DFT results

NiAgSn2 (space group P21/m) was studied in DFT-PBEsol, where its shortest distance from Sn to its first shell of neighbours equals 2.638 Å and its longest distance from Sn to its first shell of neighbours equals 3.412 Å.

In the lab, unstrained Co2MnGe (Fm-3m) shows an ordered moment of 3.61 μB (for Mn, spin moment, neutron scattering). Within DFT-HSE06, Heusler Co<sub>2</sub>MnGe (-3% biaxial strain in the (001) plane) is found to have a density of states within about 0.2 eV of the Fermi level of 0.358 states/eV per atom, a spin polarisation near the Fermi level of -5.71 %, a largest spin moment on one atom of 3.577 μB, an energy relative to the unstrained cell of 18.18 meV/atom and a mean in-plane stress, positive in tension of -8.454 GPa.

Ti<sub>5</sub>Mo<sub>4</sub>Ni intermetallic (space group P4/mmm, tetragonal) was studied in EAM (force field) (remark: without LO-TO splitting), where its top optical phonon equals 260 cm⁻¹.

In experiments on unstrained CdGeAs2 (I-42d), the band gap is 0.57 eV. Within PBEsol+D3, CdGeAs<sub>2</sub> (space group P-4m2, tetragonal) (on the lattice of ZnGeAs2) is found to have a computed band gap of 0.00 eV.

scandium nickel selenide (Sc<sub>2</sub>Ni<sub>2</sub>Se<sub>7</sub>) (space group Fd-3m, cubic) was studied in PET-OMAD-S (machine-learned potential) (remark: without LO-TO splitting), where its top optical phonon equals 283 cm⁻¹.

Within DFT-HSE06, molybdenum aluminum oxide (MoAlO<sub>2</sub>) (space group R-3m, rhombohedral) (at 16 GPa) is found to have a computed band gap of 0.00 eV.

Within PBEsol+SOC, Ti2Cu3Al (space group Cmmm) is found to have a net moment of 0.21 μB per atom.

lead tin sulfide (Pb<sub>2</sub>SnS<sub>3</sub>) (space group Pmmn, orthorhombic) (+1% biaxial strain in the (001) plane) was studied in sX-LDA, where its computed band gap equals 0.91 eV.

langasite-type Ba<sub>3</sub>Fe<sub>3</sub>Si<sub>2</sub>TaO<sub>14</sub> (spins parallel) was studied in SOGGA (remark: doubtful: the cell isn't fully relaxed), where its largest spin moment on one atom equals 3.912 μB.

Within DFT-HSE06, MgAl2B6 (space group P6/mmm) is found to have a volume of 8.7 Å³ per atom.

FeCoNi<sub>6</sub> intermetallic (space group Cmcm, orthorhombic) (+1% biaxial strain in the (010) plane, other dimensions held) was studied in MEAM (force field), where its energy relative to the unstrained cell equals 2.762 meV/atom and its mean in-plane stress, positive in tension equals 3.883 GPa.

Within DFT-r2SCAN, Pt<sub>2</sub>Ni<sub>3</sub>Al<sub>5</sub> intermetallic (space group P2/m, monoclinic) (+2.4% uniaxial strain along [001]) is found to have a lattice constant a of 6.499 Å, a lattice constant b of 2.946 Å, a lattice constant c of 6.727 Å, a density of 9.046 g/cm³, a mean distance to the nearest neighbour of 2.518 Å and a shortest distance from Pt to its first shell of neighbours of 2.581 Å.